[PET-OMat-S (machine-learned potential)] Sr3Ru2O7 [I4/mmm], -0.75% biaxial strain in the (100) plane: atomic volume = 13 Å3/atom [measured: unstrained Sr3Ru2O7 (I4/mmm): volume 12.96 Å³/atom (diffraction)]